At the r²SCAN level, lithium orthovanadate (I4̄2m) shows a theoretical band gap of 4.45 eV. When Li3VO4 (Pmn21) is measured, the optical gap is 3.87 eV (single crystal, UV-visible transmission edge).